DFT results

CdI2-type HfSe2
functional: r²SCAN+rVV10
volume: 25.2 Å³ per atom

LaRuIrAsP [C2221, #20]
functional: DFT (PBEsol)
volume: 18.1 Å³ per atom

intermetallic MnCo3Ga2 [P-3m1, #164], at a pressure of 3 GPa
functional: DFT (r2SCAN)
volume: 11.4 Å³ per atom

Li7NbO6 (lithium niobium oxide) [R3, #146], +1% isotropic strain within the (11-20) plane
functional: DFT (LDA)
volume: 9.0 Å³ per atom

PdIrSi2 (palladium iridium silicide) [P4mm, #99]
functional: DFT (PBEsol)
volume: 13.8 Å³ per atom

Mg2ZnS2Te [P3m1]
functional: DFT (PBEsol)
volume: 19.3 Å³ per atom

B11 TiAu, +2% isotropic strain within the (001) plane
functional: rSCAN
volume: 17.1 Å³ per atom
experiment: unstrained TiAu (Pm-3m): volume 17.23 Å³/atom (diffraction)

FeCoPI [Pmm2]
functional: r²SCAN+rVV10
volume: 18.6 Å³ per atom

AlB2N2P [P3m1, #156], at a pressure of 2 GPa
functional: DFT (r2SCAN)
volume: 9.4 Å³ per atom

La3RhPd2Ga3 [P-62m]
functional: PET-OMAD-S (machine-learned potential)
volume: 20.7 Å³ per atom

alpha-tetrathiafulvalene (C6H4S4) [P21/c, #14], +0.5% isotropic strain within the (001) plane
functional: r²SCAN+D4
volume: 13.8 Å³ per atom
experiment: unstrained C6H4S4 (P21/c): volume 13.85 Å³/atom (98 K, diffraction)

SrCrO2 (strontium chromium oxide) [P4/mmm, #123], +1% isotropic strain within the (100) plane
functional: optPBE-vdW
volume: 14.0 Å³ per atom

Cs2CaClI3 [Immm, #71]
functional: r²SCAN0
volume: 46.4 Å³ per atom

intermetallic Ru4CoIr7 [C2, #5]
functional: CHGNet 0.3.0 (machine-learned potential)
volume: 14.0 Å³ per atom

MgCdY6Zn4 [P4/mmm]
functional: HSE12
volume: 24.4 Å³ per atom

BaTiO3 (barium titanium oxide) [Amm2, #38]
functional: DFT (r2SCAN)
volume: 13.0 Å³ per atom
experiment: volume 12.87 Å³/atom (diffraction)

CuPdCo2O4 (copper palladium cobalt oxide) [P2/m, #10]
functional: DFT (PBEsol)
volume: 9.9 Å³ per atom

YGaSnSi (yttrium gallium tin silicide) [P4/mmm, #123], +2% isotropic strain within the (110) plane
functional: SG4
volume: 20.9 Å³ per atom

intermetallic NaBaZnBi [F-43m, #216]
functional: hybrid DFT (HSE06)
volume: 32.9 Å³ per atom

As2O2Se [I4/mmm, #139]
functional: DFT (r2SCAN)
volume: 14.2 Å³ per atom

M-YTaO4
functional: SevenNet-0+D3(BJ) (machine-learned potential)
volume: 12.4 Å³ per atom
experiment: YTaO4 (P2/c): volume 12.22 Å³/atom (diffraction)

ZrCrAs [Pnma]
functional: MACE-MPA-0 (machine-learned potential)
volume: 16.2 Å³ per atom

intermetallic Nb3Co8Pt [P3m1, #156]
functional: DFT (r2SCAN)
volume: 12.7 Å³ per atom

intermetallic MoMnPt4Al2 [P4mm, #99]
functional: DFT (PBEsol)
volume: 14.5 Å³ per atom